Simulation summary

Calculations on wurtzite AlN co-doped with Be (4.17% of cation sites) and Hf (4.17% of cation sites) (stress-free, Al$_{44}$Be$_{2}$Hf$_{2}$N$_{48}$ SQS supercell, one configuration) with PBEsol (remark: not checked against measurements) yield an a-axis lattice parameter of 3.124 Å and a lattice parameter c of 4.975 Å.
With LDA, we obtain for wurtzite AlN with Zn on 25% of the cation sites and Hf on 25% of the cation sites (stress-free, one quasi-random Al24Zn12Hf12N48 cell) (remark: not checked against measurements) an a-axis lattice parameter of 3.255 Å and a lattice parameter c of 4.991 Å.
Calculations on anatase TiO2 with 2 In for Ti and 2 Cl for O in 8 formula units (lowest arrangement found, stress-free, space group Cm, the ideal anatase cell's axes a ≤ b) with LDA (remark: not checked against measurements; the anatase cell is probably only metastable) yield a cell length a of 3.696 Å, a unit-cell edge length b of 4.715 Å, a c of 9.296 Å, a formula unit volume V$_{fu}$ of 40.47 Å3 and a maximum deviation of the cell angles from 90° of 2.2 deg.
Calculations on epsilon-SnCu$_{3}$ [No. 59] (b > c > a) with r²SCAN yield an a-axis length of 4.283 Å, a cell parameter along the b axis of 5.469 Å and a c of 4.788 Å. When SnCu3 (Pmmn) is measured, a = 4.32, b = 5.49, c = 4.74 Å (diffraction, on the paper's own axes).
Calculations on layered hexagonal (held flat) AlN with Sc on 25% of the cation sites (clamped to the wurtzite phase's (0001) plane at 0% biaxial strain, one quasi-random Al36Sc12N48 cell) with PBEsol (remark: not checked against measurements) yield an a-axis lattice parameter of 3.226 Å and a lattice parameter c of 4.447 Å.
With PBEsol, we obtain for the perovskite phase of SrSnO$_{3}$ (epitaxial (001) film, -2% in-plane biaxial strain, P21/m symmetry, axes a$_{pc}$ ≤ b$_{pc}$) (remark: not checked against measurements) a cell length a of 3.963 Å, a unit-cell edge length b of 3.963 Å, a c of 4.116 Å, a formula unit volume V$_{fu}$ of 64.66 Å3, an average M–X–M angle between connected octahedra of 155.5 deg and a maximum deviation of the cell angles from 90° of 0.1 deg.
Calculations on Al$_{2}$NiLu [No. 63] (b > c > a) with r²SCAN yield an a-axis length of 4.016 Å, a cell parameter along the b axis of 9.835 Å and a c of 6.782 Å.
Calculations on a rutile-based superlattice of TiO$_{2}$ and GeO$_{2}$ layered parallel to the (110) plane (3 and 1 cation planes in turn, stress-free, space group Pmmm, the ideal rutile cell's axes a ≤ b) with LDA (remark: not checked against measurements) yield a cell length a of 4.519 Å, a unit-cell edge length b of 4.519 Å, a c of 2.902 Å and a formula unit volume V$_{fu}$ of 29.62 Å3.
Calculations on zb-Ga$_{0.75}$Sc$_{0.25}$N:B with B on 12.5% of cation sites (stress-free, Ga$_{30}$Sc$_{12}$B$_{6}$N$_{48}$ SQS supercell, one configuration) with r2SCAN+rVV10 (remark: not checked against measurements) yield an a-axis lattice parameter of 4.499 Å.
With r²SCAN, we obtain for GaN in the layered hexagonal phase, with the layers constrained to be flat (in-plane cell vectors of the wurtzite phase's (0001) plane scaled by +2% biaxial strain) (remark: not checked against measurements) an a-axis lattice parameter of 3.247 Å and a lattice parameter c of 4.901 Å.
Calculations on perovskite SrHfO3 ((110) film at +2% biaxial strain, space group Pnma, pseudocubic axes a ≤ b) with PBEsol (remark: not checked against measurements) yield a cell length a of 4.077 Å, a unit-cell edge length b of 4.077 Å, a c of 4.153 Å, a formula unit volume V$_{fu}$ of 68.99 Å3, an average M–X–M angle between connected octahedra of 157.0 deg and a maximum deviation of the cell angles from 90° of 2.1 deg.
With PBEsol, we obtain for zb-GaN:Lu with Lu on 33.3% of cation sites (stress-free, Ga$_{32}$Lu$_{16}$N$_{48}$ SQS supercell, one configuration) (remark: not checked against measurements) an a-axis lattice parameter of 4.692 Å.
With r2SCAN+rVV10, we obtain for a (110) SrTiO$_{3}$/BaTiO$_{3}$ perovskite SL (2 and 2 cation planes in turn, stress-free, space group Pc, pseudocubic axes a ≤ b) (remark: not checked against measurements) a cell length a of 3.955 Å, a unit-cell edge length b of 3.955 Å, a c of 3.943 Å, a formula unit volume V$_{fu}$ of 61.67 Å3, an average M–X–M angle between connected octahedra of 173.9 deg and a maximum deviation of the cell angles from 90° of 0.2 deg.
With PBEsol, we obtain for the 8-formula-unit anatase TiO$_{2}$ supercell with 1 Zr substituted for Ti ((101) film at +2% biaxial strain, space group P1, the ideal anatase cell's axes) (remark: not checked against measurements) a cell length a of 3.747 Å, a unit-cell edge length b of 3.872 Å, a c of 9.862 Å, a formula unit volume V$_{fu}$ of 35.76 Å3 and a maximum deviation of the cell angles from 90° of 1.6 deg.
With r2SCAN+rVV10, we obtain for wurtzite GaN co-doped with Zn (12.5% of cation sites) and W (4.17% of cation sites) (stress-free, Ga$_{40}$Zn$_{6}$W$_{2}$N$_{48}$ SQS supercell, one configuration) (remark: not checked against measurements) an a-axis lattice parameter of 3.201 Å and a lattice parameter c of 5.195 Å.
Calculations on cubic rocksalt (B1) Al$_{0.75}$Sc$_{0.25}$N doped with titanium on 12.5% of the cation sites, charge-balanced by vacancies on 4.17% of the cation sites (stress-free, Al$_{28}$Sc$_{12}$Ti$_{6}$N$_{48}$ SQS supercell, one configuration) with r2SCAN+rVV10 (remark: not checked against measurements) yield an a-axis lattice parameter of 4.198 Å.
Calculations on Ni$_{3}$Si [No. 221] with RPBE yield an a-axis length of 3.5339 Å. In the lab, it shows a = 3.507 Å (Cu3Au type).
With r2SCAN+rVV10, we obtain for (Mg, Nb) co-doped layered hexagonal GaN with 33.3% Mg and 16.7% Nb on the cation sites, layers held flat (stress-free, Ga$_{24}$Mg$_{16}$Nb$_{8}$N$_{48}$ SQS supercell, one configuration) (remark: not checked against measurements) an a-axis lattice parameter of 3.465 Å and a lattice parameter c of 4.443 Å.
With r²SCAN, we obtain for In$_{2}$Au$_{3}$ [No. 164] (remark: the lattice has imaginary phonons at 295 K in one or more functionals) an a-axis length of 4.629 Å and a c of 5.714 Å. Experiment gives it a = 4.537, c = 5.659 Å (X-ray diffraction).
Calculations on AlN [P63mc] (wurtzite structure) with RPBE yield an a-axis length of 3.146 Å and a c of 5.045 Å.
Calculations on zb-GaN:Lu with Lu on 50% of cation sites (stress-free, Ga$_{24}$Lu$_{24}$N$_{48}$ SQS supercell, one configuration) with r²SCAN (remark: not checked against measurements) yield an a-axis lattice parameter of 4.803 Å.
With r²SCAN, we obtain for layered hexagonal AlN doped with 83.3 cat% Ga, held flat (stress-free, Ga$_{40}$Al$_{8}$N$_{48}$ SQS supercell, one configuration) an a-axis lattice parameter of 3.299 Å and a lattice parameter c of 4.653 Å.
Calculations on rutile TiO$_{2}$ with 1 Ti replaced by Bi and 1 interstitial hydrogen in a supercell of 8 formula units (lowest-energy config. found, stress = 0, SG P1, ideal rutile axes, a ≤ b) with PBEsol (remark: not checked against measurements) yield a cell length a of 4.718 Å, a unit-cell edge length b of 4.856 Å, a c of 3.023 Å, a formula unit volume V$_{fu}$ of 34.50 Å3 and a maximum deviation of the cell angles from 90° of 4.9 deg.
With r²SCAN, we obtain for Al$_{0.75}$Sc$_{0.25}$N in the zinc blende structure with calcium occupying 12.5% of the cation sites and compensating vacancies at 4.17% of the nitrogen sites (stress-free, Al$_{30}$Sc$_{12}$Ca$_{6}$N$_{46}$ SQS supercell, one configuration) (remark: not checked against measurements) an a-axis lattice parameter of 4.593 Å.